crystal	symmetry	method	volume [Å³ per atom]	lab value
AuPt$_{4}$Sr$_{2}$As$_{3}$	P$\bar{4}$m2	r2SCAN meta-GGA	20.4	-
InZnBiS$_{4}$	Imma	r2SCAN meta-GGA	23.3	-
ThSe$_{2}$I$_{2}$	P$\bar{1}$	r2SCAN+rVV10	37.2	-
La2PdO4	Cmce	r2SCAN meta-GGA	15.1	La2PdO4 (I4/mmm): volume = 14.82 Å³/atom (diffraction)
Ba3Cu2Ag4	C2/m	r2SCAN meta-GGA	28.1	-
Sn$_{4}$Co$_{5}$Zr$_{18}$	Pm	r2SCAN meta-GGA	20.6	-
AlVHf	Cmcm	r2SCAN meta-GGA	17.2	-
CuLa$_{2}$TlS$_{4}$	Cmcm	r2SCAN+rVV10	25.6	-
BaSiB$_{2}$O$_{6}$	R$\bar{3}$	r2SCAN meta-GGA	11.0	-
Zn$_{9}$Zr$_{2}$Sc	R$\bar{3}$m	r2SCAN meta-GGA	16.1	-
Ni$_{2}$CuSeS$_{2}$	Cmc2$_{1}$	r2SCAN meta-GGA	17.6	-
Sn$_{5}$Nb$_{6}$	Immm	r2SCAN meta-GGA	20.1	-